Sr3MoN4 (C2/c): calculated and measured properties

Volume. Calculations give 18.71 Å³/atom with HSE06 hybrid DFT and 18.79 Å³/atom with r2SCAN meta-GGA. Measurements give 18.70 Å³/atom (293 K, diffraction).